## Ag3VTe4 in P-43m
LDA results
remark: without LO-TO splitting
maximum zone-center phonon frequency (no LO-TO splitting): 258 cm⁻¹

## ZrRuCu2 in P4/mmm
r2SCAN results
density of electronic states g(E) within roughly 0.2 eV on either side of the Fermi level: 0.201 states/eV per atom
average Fermi velocity: 4.478 10⁵ m/s
unscreened plasma energy averaged over polarisation directions: 2.961 eV
Drude ħω_p (ab-plane component): 3.069 eV
ωp ∥ c: 2.732 eV
product of resistivity and electron mean free path, averaged over directions: 32.84 10⁻¹⁶ Ω m²

## ZrTaGa4Al6 in I-42m
mBEEF results
remark: doubtful: the cell isn't fully relaxed
calculated bandgap: 0.00 eV

## EuIrCuZn in R3m
PBEsol results
elastic modulus C12: 74.24 GPa
elastic modulus C13: 24.85 GPa
elastic modulus C33: 101.6 GPa
elastic modulus C44: 21.06 GPa
max. atomic spin moment ms: 6.633 μB
VRH Poisson's ratio: 0.291

## SrMg2As2O8 in R-3
r2SCAN results
lowest q = 0 optical phonon frequency ν_opt (minus sign if imaginary): 62.47 cm⁻¹
mean high-frequency relative permittivity: 3.015
orientationally averaged refractive index in the long-wavelength limit: 1.736
birefringence (ne − no): -0.015

## InAl3N3Sb in Pm
SevenNet-0 (machine-learned potential) results
remark: doubtful: it relaxed to a cell whose proportions differ from the given one's by over 8%
lowest q = 0 optical phonon frequency ν_opt (minus sign if imaginary): 20.87 cm⁻¹

## NaBHfO4 in I-4
MACE-MPA-0 (machine-learned potential) results
bulk modulus B0: 51 GPa

## CsNa2Sb in Fm-3m
HSE06 results
lattice parameter a: 8.069 angstrom
ρ_calc: 3.801 g/cm^3
⟨dNN⟩: 3.494 angstrom

## W2P3 in P-6m2
PBEsol results
lowest q = 0 optical phonon frequency ν_opt (minus sign if imaginary): 112.0 cm⁻¹
ρph(300 K) in the ab plane: 25.84 μΩ-cm
ρc (phonon-limited, 300 K): 62.36 μΩ-cm
electron-phonon coupling constant λ: 0.296
300 K electron mean free path: 7.661 nm

## Sr2As2O2S3 in C2/m
HSE06 results
calculated bandgap: 1.84 eV

## Cu2GaBS4 in I-4
LC-ωPBE results
bulk modulus B0: 111 GPa

## Al6P2AsSb3 in P3m1
HISS results
conduction-band effective mass: 0.25 mₑ

## ScPdAgZn in F-43m
HSE06 results
calculated bandgap: 0.00 eV

## Hf2GeN4 in I-42d, under uniaxial strain of -2.4% in the [001] direction
r2SCAN results
calculated minimum direct band gap: 2.024 eV

## Fe2B in C2/m
PBEsol results
density of electronic states g(E) within roughly 0.2 eV on either side of the Fermi level: 0.786 states/eV per atom
spin polarisation near the Fermi level: -16.07 %
max. atomic spin moment ms: 1.848 μB
experiment: Fe2B (tetragonal CuAl2-type, I4/mcm): ordered moment 1.9 μB (for Fe)

## AgAu2TeSe3I in Cm, on the lattice of AgAu2TeSe3Br
TPSSh results
calculated bandgap: 1.30 eV

## SrCaPd2O6 in Amm2
HSE06 results
volume per atom: 11.6 Å^3/atom

## CrTiSi3C5 in P3m1, (0001) plane strained biaxially by +1%
HSE06 results
volume per atom: 11.2 Å^3/atom

## CdHgZn2Se4 in P-42m, on the lattice of CdHgZn2S4
r2SCAN results
calculated bandgap: 1.15 eV

## MgHgTe2 in Pmn21
TASK results
conduction-band effective mass: 0.17 mₑ

## BaPbF6 in R-3
BLYP results
remark: doubtful
hole effective mass mh* harmonically averaged over directions: 4.541 mₑ

## ZnCd3SSe2Te in Cm, under uniaxial strain of +1% in the [010] direction
r2SCAN results
volume per atom: 27.8 Å^3/atom

## W2NbSb in P4_2/mmc
HSE03+SOC results
density of electronic states g(E) within roughly 0.2 eV on either side of the Fermi level: 0.464 states/eV per atom

## La6IrO12 in R-3, uniaxial strain ∥ [0001]: +2.4%, transverse dimensions constant
r2SCANh results
magnetic moment per atom: 0.16 μ_B/atom